DFT results

crystal  symmetry  case  functional  cell volume per atom [Å3/atom]  experiment
tetragonal Ti5Te4  No. 87  at 1.5 GPa  DFT (r2SCAN)  21  Ti5Te4 (I4/m) at ambient pressure: volume 21.65 Å³/atom (diffraction)